Computed values

DFT-HSE06 run on Sr3Fe3TaSi2O14 (P321) finished: calculated lowest direct bandgap = 4.35 eV, calculated fundamental gap including spin–orbit effects = 4.14 eV
DFT-HSE06 run on GeTe4Zn2 (I-42m, tetragonal) finished: calculated lowest direct bandgap = 1.81 eV, ρ = 5.40 g/cm³, energy relative to the most stable decomposition products = 20 meV per atom
r2SCANh run on OsSbTe (P21/c, monoclinic) finished: atomic volume = 22.2 Å³ per atom
DFT-r2SCAN run on Zr3SnO8 (P-43m) finished: E_f = -3.23 eV atom⁻¹
DFT-HSE06 run on chalcopyrite MgSiAs2 (I-42d) finished: calculated lowest direct bandgap = 1.82 eV, ρ = 3.59 g/cm³, energy relative to the most stable decomposition products = -13 meV per atom; vs expt.: band gap 1.83 eV
B3LYP run on Ag2AlBS4 (I-4, tetragonal) finished: magnetic moment = 0.00 μB/atom
r2SCAN+rVV10 run on Zr2Nb2Pt (I4/mmm) finished: magnetic moment = 0.00 μB/atom
DFT-r2SCAN run on copper arsenide Cu5As2 (Ibam, orthorhombic), (121) face finished: specific surface energy = 0.50 J/m^2
r2SCAN+rVV10 run on SiSe2 (P21/c), (100) surface finished: ionization energy = 6.14 eV
DFT-r2SCAN run on g-C3N4 (P-6m2, hexagonal), ISPIN = 1 finished: atomic volume = 9.1 Å³ per atom
HSE06+D3 run on defect chalcopyrite Al2CdTe4 finished: magnetic moment = 0.00 μB/atom
DFT-r2SCAN run on BaPt2In5 intermetallic (Immm, orthorhombic), V(In)^× finished: total magnetic moment change ΔM upon vacancy formation = 0.00 μB
DFT-r2SCAN run on YMgPd (P-62m), (0001) surface finished: specific surface energy = 1.13 J/m^2
DFT-r2SCAN run on Ca2Pd2Bi (Fdd2) finished: shear elastic modulus = 19 GPa, Young's modulus = 52 GPa
r2SCAN0 run on beta-MgMoO4 (C2/m, monoclinic) finished: magnetic moment = 0.00 μB/atom
DFT-r2SCAN run on molybdenum boride Mo3B (Cmcm, orthorhombic) finished: calculated band gap = 0.00 eV
the study of doping limits (r2SCAN, against HSE06's band edges) run on rubidium vanadium oxide RbVO3 (Pbcm, orthorhombic) finished: E_CBM − E_pin for n-type doping = 0.19 eV
DFT-r2SCAN run on terbium manganese germanide TbMn6Ge6 (P6/mmm, hexagonal) finished: ρ = 8.09 g/cm³, energy relative to the most stable decomposition products = 38 meV per atom, density of states at the Fermi level = 0.26 per eV per atom
DFT-r2SCAN run on neodymium ruthenium oxide Nd2Ru2O7 (Fd-3m, cubic), (110) face finished: CH4 adsorption energy ΔE_ads in the molecular state from r2SCAN = -0.18 eV
r2SCAN+rVV10 run on As2O9Zn4 (P21/c, monoclinic) finished: E_f = -1.58 eV atom⁻¹
G0W0 with spin-orbit coupling run on silver magnesium gallium telluride AgMg2GaTe4 (I-42m, tetragonal) finished: calculated band gap = 2.37 eV
DFT-r2SCAN run on BaHf7RuO16 (P1), (001) surface (remark: may be polar) finished: specific surface energy = 1.25 J/m^2
HSEsol run on sulvanite Cu3NbTe4 (P-43m, cubic) finished: calculated lowest direct bandgap = 2.04 eV, calculated fundamental gap including spin–orbit effects = 1.46 eV, ρ = 6.36 g/cm³, energy relative to the most stable decomposition products = -67 meV per atom
PET-MAD run on barium strontium boride Ba2SrB18 (P4/mmm, tetragonal), temperature: 1600 finished: CTE anisotropy Δα (max − min over a, b and c) between 300 K and 1600 K, from MD using a universal MLIP = 0.3 10⁻⁶/K
DFT-r2SCAN run on YZr26P27 (Fm-3m) finished: ρ = 5.43 g/cm³, energy relative to the most stable decomposition products = 45 meV per atom, cohesion energy = 6.03 eV atom⁻¹, density of states at the Fermi level = 0.43 per eV per atom
DFT-PBEsol run on barium rhodium germanide BaRh3Ge2 (Imma, orthorhombic) finished: shear elastic modulus = 71 GPa, Young's modulus = 181 GPa
the study of a defect (r2SCAN, along one configuration coordinate) run on InAl3P4 (P-43m), Si on P's site finished: Huang-Rhys factor of the defect = 6.7, room-temperature linewidth of the acceptor emission band = 0.29 eV
r2SCAN, against HSE06's band edges run on Sc3RhO6 (R-3), interstitial H finished: donor depth below Ec = 1.54 eV, depth of the deepest CTL from the closest band edge = 1.54 eV, defect acceptor level above the valence band edge = 2.46 eV, H⁺ interstitial formation energy at the valence band edge = -0.30 eV
DFT-r2SCAN run on K2ZrTe3 (P21/c) finished: E_f = -1.23 eV atom⁻¹
r2SCAN+rVV10 run on ZrPt6Sn intermetallic (P4/mmm, tetragonal) finished: magnetic moment = 0.00 μB/atom
DFT-r2SCAN run on lutetium molybdenum oxide Lu2Mo3O12 (Pbcn, orthorhombic) finished: ρ = 4.06 g/cm³, energy relative to the most stable decomposition products = -17 meV per atom, cohesion energy = 6.21 eV atom⁻¹
r2SCAN+rVV10 run on GeSb3Zr5 (P63/mcm, hexagonal) finished: E_f = -0.93 eV atom⁻¹